formula & space group & case & functional & remark & result & lab value \\
\hline
Cu2PbS3 & Cc & - & N12 & - & density of states within about 0.4 eV of the Fermi level 0.591 states/eV per atom & - \\
RbTlLi2Cd2Te4 & C222 & - & LDA & doubtful & hole mass (harmonic mean over directions) 0.451 m_e & - \\
K2PtI6 & P4/mnc & - & GGA-PBEsol & - & volume 36.3 Å³ per atom & volume = 37.90 Å³/atom (diffraction) \\
CuCaAlSe3 & Cm & - & GGA-PBEsol & - & formation energy -0.93 eV per atom & - \\
NaCdI3 & R-3 & - & GGA-PBEsol & - & static dielectric constant 9.9 & - \\
C2H6Cd & P21/c & - & r²SCAN & doubtful & hole mass (harmonic mean over directions) 1.694 m_e & - \\
Sc4MnPd2Zn & R-3m & - & PET-OMat-S (machine-learned potential) & - & shear modulus (Hill average) 33.88 GPa; Young's modulus (Hill average) 90.03 GPa; elastic constant C11 137.2 GPa; elastic constant C12 69.44 GPa; elastic constant C13 58.76 GPa; elastic constant C33 140.2 GPa & - \\
orthorhombic lanthanum tantalate & - & uniaxially strained by -1.5% along [100] & r²SCAN & - & computed smallest direct gap 4.132 eV & - \\
YScGa2N4 & I-4m2 & - & HSE06 & - & volume 11.4 Å³ per atom & - \\
CaIrO3-type magnesium metasilicate & - & at a pressure of 3 GPa & HSE06 & - & lattice constant a 2.669 Å; lattice constant b 9.033 Å; lattice constant c 6.615 Å; density 4.180 g/cm³; mean distance to the nearest neighbour 1.834 Å; shortest distance from O to its first shell of neighbours 1.779 Å & MgSiO3 (enstatite, Pbca) at ambient pressure: density = 3190 kg/m³ \\
Fe13Ni & Amm2 & - & PET-OMat-S (machine-learned potential) & - & lowest optical phonon at the zone centre (negative if imaginary) 70.85 cm⁻¹ & - \\
Co3Pt4Cu5 & P3m1 & - & rVV10 & doubtful: it includes the strain energy of another functional's geometry & formation energy 0.07 eV per atom & - \\
HfTiGe2O8 & I-4 & +1.6% biaxial strain in the (001) plane & GGA-PBEsol & doubtful: two programs disagree under PBEsol & extinction coefficient at 193 nm 1.261 & - \\
CuBr2 & Pa-3 & - & LDA & doubtful & largest spin moment on one atom 0.000 μB & CuBr2 (C2/m): ordered moment = 0.39 μB (for Cu, at 1.8 K, by neutron diffraction, on a powder) \\
Sc2ZrTiCo4 & P4/mmm & +2.4% equibiaxial strain in (100) & r²SCAN & doubtful & density of states within about 0.2 eV of the Fermi level 0.397 states/eV per atom; spin polarisation near the Fermi level 59.43 %; largest spin moment on one atom 1.339 μB; energy relative to the unstrained cell 12.79 meV/atom; mean in-plane stress, positive in tension 5.425 GPa & - \\
CoNi2Li & P4/mmm & - & PET-OMat-S (machine-learned potential) & - & volume 11.3 Å³ per atom & - \\
LaNi3PtIn6 & Amm2 & - & SevenNet-0 (machine-learned potential) & - & formation energy -0.35 eV per atom & - \\
MnF3 (manganese trifluoride) & Pm-3m & - & LDA+U & - & magnetic moment 1.00 μB per atom & - \\
WRuCu & I4mm & - & GGA-PBEsol & - & volume 13.6 Å³ per atom & - \\
C10H8Br2Fe & P21 & at a pressure of 4 GPa & PET-OMat-S+D3(BJ) (machine-learned potential) & without LO-TO splitting & highest zone-center phonon 3232 cm⁻¹ & C10H8Br2Fe (P21) at ambient pressure: highest zone-centre phonon = 3110 cm⁻¹ (powder, 295 K, FTIR in KBr pellet) \\
In2Al3AsP4 & R3m & - & revTPSS & doubtful: it includes the strain energy of another functional's geometry & formation energy -0.37 eV per atom & - \\
CrRuIrGa & R3m & uniaxially strained by +2% along [1-100] & HSEsol & doubtful: the result may have an error that comes from the set-up or the analysis & largest spin moment on one atom 2.665 μB & - \\
Si4CSn3 & Pmm2 & -2% equibiaxial strain in (001) & GFN1-xTB (tight binding) & - & volume 21.0 Å³ per atom & - \\
Cd3SnO & Pm-3m & - & SevenNet-0 (machine-learned potential) & - & volume 21.0 Å³ per atom & - \\